PBE+U predicts that CdFeTa₂O₇ in No. 46 has a net spin moment of 0.0 μ_B/atom.
PBEsol predicts that ordered Mg₀.₅Zn₀.₅SnO₃ in No. 146 ((0001) in-plane biaxial strain of +2.4%) has an out-of-plane strain ε⊥ for the (0001) orientation of -1.903 %.
PBEsol predicts that Ba2BiNbO6 in P4/mmm (at 4 GPa) (remark: doubtful) has a DOS near EF (about ±0.2 eV) of 0.135 states/eV per atom.
PBE+SOC predicts that a two-dimensional crystal of InS (indium monosulfide) (uniaxial strain εyy = -1.5%, y in-plane and ⊥ shortest lattice vector) has an effective mass of electrons of 0.25 m0.
r²SCAN predicts that a two-dimensional crystal of AgCrP₂Se₆ (uniaxial strain εyy = +3.6%, y in-plane and ⊥ shortest lattice vector) has an electron affinity χ of 4.6 eV.
LDA gives PbTiO₃ (PTO) in No. 160 a mean atomic volume of 12 Å3/atom. Experimentally, PbTiO3 (P4mm) has a volume of 12.63 Å³/atom (diffraction).
RPBE predicts that MgSeO4 in Cmcm has a mean atomic volume of 13 Å3/atom.
rev-vdW-DF2 gives Ba₂BiTaO₆ in No. 25 an effective mass of electrons of 1.17 m0.
PBEsol gives AlN (aluminum nitride) in No. 194 (initialized in the NiAs-type phase) an arithmetic mean of the Voigt and Reuss shear moduli of 188.3 GPa, a Young's modulus E in the Hill approximation of 452.1 GPa, an E − EZB of 245.6 meV/atom, a VRH Poisson's ratio of 0.201 and a polycrystalline longitudinal sound velocity of 11.18 km s⁻¹. Experimentally, AlN (P63mc) has a shear modulus of 130.8 GPa, a Young's modulus of 320 GPa (ceramic, 170 W/m/K grade substrate), a Poisson's ratio of 0.25 (ceramic, 298 K) and a longitudinal speed of sound of 11 km/s.
SevenNet-l3i5 (machine-learned potential) predicts that IrPdSi₂ in No. 11 has a mean atomic volume of 15 Å3/atom.
LDA gives HgTe in F-43m an arithmetic mean of the Voigt and Reuss shear moduli of 12.26 GPa, a Young's modulus E in the Hill approximation of 34.34 GPa, an energy difference ΔE with respect to the wurtzite phase of -6.82 meV/atom, a S-wave velocity of the polycrystalline material of 1.207 km s⁻¹ and an elastic-constant Debye temperature TD of 127.6 K. Experimentally, HgTe (F-43m) has a shear modulus of 14.6 GPa (290 K, Hill average from single-crystal stiffnesses), a Young's modulus of 39.4 GPa (290 K, Hill average from single-crystal stiffnesses) and a Debye temperature of 142 K (sphalerite, 0 K).
PBE predicts that cubic perovskite rubidium lead tribromide (under 2 GPa pressure) has a direction-averaged hole mass mh (harmonic mean) of 0.128 m0.
PBE predicts that a two-dimensional crystal of NiClI (remark: doubtful) has an electron affinity χ of 5.7 eV.
r2SCAN+D3(BJ) gives LiInO₂ (lithium indium oxide) in No. 123 (under 20 GPa pressure) a DOS near EF (about ±0.2 eV) of 0.019 states/eV per atom.
RPBE gives LiAg2Ga in Fm-3m (on the lattice of LiAg2Al) a calculated band gap of 0.0 eV.
r²SCAN gives Cd₄Hg₂SSe₅ in No. 156 a mean atomic volume of 29 Å3/atom.